Simulation summary

formula; symmetry; system; method; remark; result; lab value
Mg₄ZrSiO₈; C2/m; -; SevenNet-l3i5 (machine-learned potential); without LO-TO splitting; highest zone-center phonon 700 cm⁻¹; -
Cs3Cu8Se6; C2/m; +1% biaxial strain in the (001) plane; rSCAN; -; computed band gap 0.00 eV; -
gallium telluride; -; sheet; DFT (r2SCAN); -; ionization energy 5.51 eV; -
TlAlSb2; P-4m2; on the lattice of InAlSb2; DFT (PBEsol); -; "shear modulus (Hill average) 19.86 GPa; Young's modulus (Hill average) 52.57 GPa; elastic constant C11 79.37 GPa; elastic constant C12 31.38 GPa; elastic constant C13 40.47 GPa; elastic constant C33 64.45 GPa"; -
ordered Cd₀.₅Zn₀.₅SiO₃; C2/c; -; DFT (PBEsol); -; computed band gap 2.63 eV; -
SnSSe; Cm; +2% (001) biaxial strain, out-of-plane dimension fixed; DFT (LDA); doubtful; hole mass (harmonic mean over directions) 0.443 m_e; -
titanium aluminide; P6̄m2; +3% (0001) biaxial strain, out-of-plane dimension fixed; DFT (PBE); -; computed band gap 0.00 eV; unstrained TiAl (phase not stated): band gap 0 eV (metallic, no gap)
MgZnO2; R3m; -; DFT (r2SCAN); -; volume 11.8 Å³ per atom; -
HfTi₂N₃; I4/mmm; (100) biaxial strain, ε = -1.2%; DFT (PBEsol); -; "density of states within about 0.2 eV of the Fermi level 0.357 states/eV per atom; energy relative to the unstrained cell 5.360 meV/atom; mean in-plane stress, positive in tension -6.996 GPa"; -
SbNbO₄; Pnna; -; DFT (PBEsol); -; volume 13.6 Å³ per atom; SbNbO4 (Pna21): volume 13.47 Å³/atom (diffraction)
KNi₂PBr; I4mm; at a pressure of 1 GPa; DFT (PBE); -; "lattice constant a 3.660 Å; lattice constant c 14.93 Å; density 4.439 g/cm³; mean distance to the nearest neighbour 2.536 Å; shortest distance from Ni to its first shell of neighbours 2.185 Å; longest distance from Ni to its first shell of neighbours 2.185 Å"; -
TiVGe₄; F222; -2.4% (001) biaxial strain, out-of-plane dimension fixed; DFT (LDA); -; computed band gap 0.00 eV; -
InGa2AlP4; Amm2; -; MACE-MPA-0 (machine-learned potential); -; volume 22.3 Å³ per atom; -
ordered Na₀.₅Li₀.₅CuSe; P4mm; -1.5% uniaxial strain parallel to [001]; DFT (PBEsol); -; mean transverse strain 0.372 %; -
Ge₃C; P3̄m1; -; PET-MAD-S 1.6 (machine-learned potential); -; volume 17.1 Å³ per atom; -
TiPt2Se6; P-3m1; -1.2% biaxial strain in the (0001) plane; GFN1-xTB (tight binding); -; volume 18.5 Å³ per atom; -